compound, symmetry, case, functional, result, measured
defect chalcopyrite cadmium gallium selenide, "I-4, no. 82", -, r2SCAN, calculated energy band gap 1.93 eV, "band gap = 2.43 eV (defect chalcopyrite, 298 K)"
Ge2 Mn1 Pd7, "I4/mmm, no. 139", -, r2SCAN, formation enthalpy -0.46 eV/atom, -
O8 Sn1 Ti3, "Immm, no. 71", -, HSE06, calculated minimum direct band gap 3.44 eV; density 5.03 g cm⁻³; formation energy ΔEcp relative to the most competing phases 50 meV/atom, -
Ca1 O3 Pt1(010) surface, "Cmcm, no. 63", -, r2SCAN, γ_surf 1.66 J/m², -
RbVO3 (rubidium metavanadate), "Pbcm, no. 57", -, r2SCAN+rVV10, density 3.68 g cm⁻³; formation energy ΔEcp relative to the most competing phases -20 meV/atom; atomization energy per atom 5.44 eV/atom, -
In2TiO5 (indium titanate), "Pnma, no. 62", -, r2SCAN, formation enthalpy -2.40 eV/atom, -
Ca4 In2 N1, "I41/amd, no. 141", -, r2SCAN, formation enthalpy -0.80 eV/atom, -
MgZn2-type Na2Ba, -, -, r2SCAN, magnetization M 0.00 μB/atom, -
F5 Mn1 Rb2, "P4/mmm, no. 123", -, r2SCAN, maximum magnetic moment on an individual atom 3.22 μ_B; net magnetization 0.00 T; energy advantage of parallel spin alignment over the best alternative arrangement -59 meV per magnetic atom, "ordered moment = 3.3 μB (for Mn, give or take 0.1, by neutron diffraction, on a powder)"
Ni1 O6 Sb2 Tc1, "C2/c, no. 15", -, r2SCAN+U, V/N 12.7 Å3/atom, -
cadmium tin phosphide chalcopyrite, -, -, "AMSET without the carriers' screening of phonons (r2SCAN's bands fitted to HSE06's, with spin-orbit coupling)", "fraction of hole scattering due to polar phonons in the pure crystal at 900 K 87 %; best-to-worst-axis S²σ ratio at 900 K from AMSET, at the hole concentration that maximises the best-axis S²σ 1.0; peak thermoelectric power factor (PF) for holes along the most favorable axis calculated with AMSET at 900 K 53.1 μW/(cm K²); AMSET-predicted p-type electrical conductivity at a carrier density of 10¹⁹ cm⁻³ and T = 900 K 51 S/cm; AMSET-calculated mobility at 900 K for a hole concentration of 10¹⁹ cm⁻³ 32 cm²/Vs", -
B2 Co1 Mn2(211) surface, "P4/mbm, no. 127", -, r2SCAN, γ_surf 2.75 J/m², -
Al3 Hf2 Ta2(20-21) surface, "P6/mmm, no. 191", -, r2SCAN, WF 3.90 eV, -
Ca1 Ni3, "R-3m, no. 166", -, r2SCAN+rVV10, shear modulus 56 GPa; modulus of elasticity 146 GPa, -
O4 Sn2 Ti1, "P42/mbc, no. 135", -, "MPB, on r2SCAN with the gap of HSE06", short-wavelength limit of anomalous group-velocity dispersion in a waveguide 860 nm, -
In1 Sc3 Se6, "R3, no. 146", -, r2SCAN0, calculated energy band gap 2.63 eV, -
Zr5Si2Sb2, Cmce, -, r2SCAN, root mean square Fermi velocity 2.66 10⁵ m/s; plasma frequency along the a axis 2.11 eV; b-axis plasma energy ħω_p 2.08 eV; c-axis plasma frequency 1.75 eV, -
Mg4Al3, P6/mmm, -, r2SCAN+rVV10, shear modulus 24 GPa; modulus of elasticity 64 GPa, -
ordered Mg0.5Cd0.5SnP2(100) surface, "I-4, no. 82", -, r2SCAN+rVV10, valence band maximum below the vacuum level 5.19 eV, -
AgIn3P2Te2, P-4m2, -, perturbation theory (r2SCAN), ε∞ used in AMSET 10.4, -
O4 Ti1 V2, "Fd-3m, no. 227", "gap: HSE06, wavelength: 589, thickness: 50", "r2SCAN+U with independent particles and HSE06's gap, at 589 nm", n at 589 nm (for ħω < direct Eg) 2.99; refractive-index anisotropy Δn at 589 nm (when below the direct energy gap) 0.122, -
InSe, R3m, -, "r2SCAN, on the structure from HSE06+D3, of the electrons alone, at long wavelengths", index of refraction computed with r²SCAN 2.759; optical birefringence from the r2SCAN functional 0.034, -
Pb2MgWO6, Fm-3m, -, r2SCAN, magnetization M 0.00 μB/atom, -
perovskite cadmium titanate, "Pnma, no. 62", -, HSE06, calculated energy band gap 3.75 eV, "band gap = 2.8 eV (powder, diffuse reflectance)"
Mn1 S3 Sr2, "Pnma, no. 62", -, r2SCAN+rVV10, incompressibility 54 GPa, -
Mg3V2O8 (magnesium orthovanadate), "R-3m, no. 166", -, r2SCAN, magnetization M 0.00 μB/atom, -
AgZn2AlS4, I-4, -, r2SCAN, calculated energy band gap 2.31 eV, -
Ag2HgGeTe3S, P1, -, r2SCANh, calculated energy band gap 0.87 eV, -
Ag4SiO4 (silver orthosilicate), "P42/n, no. 86", -, Boltzmann equation in r2SCAN, "off-diagonal share of the lattice thermal conductivity at 300 K from r2SCAN Boltzmann transport 27.06 %; ratio of largest to smallest principal lattice thermal conductivity at 300 K from the phonon Boltzmann equation at the r²SCAN level 1.38; κ_lat along the lowest-conductivity axis (T = 300 K, BTE, r²SCAN) 0.83 W/m-K; r2SCAN Boltzmann-equation mean phonon linewidth relative to frequency at 300 K 5.77 %; lattice thermal conductivity (κxx + κyy + κzz)/3 at 300 K (r2SCAN, BTE) 1.04 W/m-K", -
CuGaTeS, Cc, -, r2SCAN, shear modulus 33 GPa; modulus of elasticity 85 GPa, -
Co1 Mn3, "Cmcm, no. 63", -, "r2SCAN+DMFT at 600 K with a fixed double counting, paramagnetic, from the conductivity under 0.5 eV", DMFT plasma frequency from the optical conductivity below 0.5 eV 4.63 eV, -
Ba2Bi2O2Te3, C2/m, -, r2SCANh, static εr 46.4, -